Experimentally, ZrTe (P-6m2) has a volume of 23.63 Å³/atom (diffraction). We ran revTPSS on ZrTe (zirconium monotelluride) [F-43m] and found that its average volume per atom is 33.8 Å^3/atom.
We ran GGA-PBE on Li3N (lithium nitride) [P6/mmm] (remark: without LO-TO splitting) and found that its highest optical phonon frequency at Γ is 667 cm⁻¹.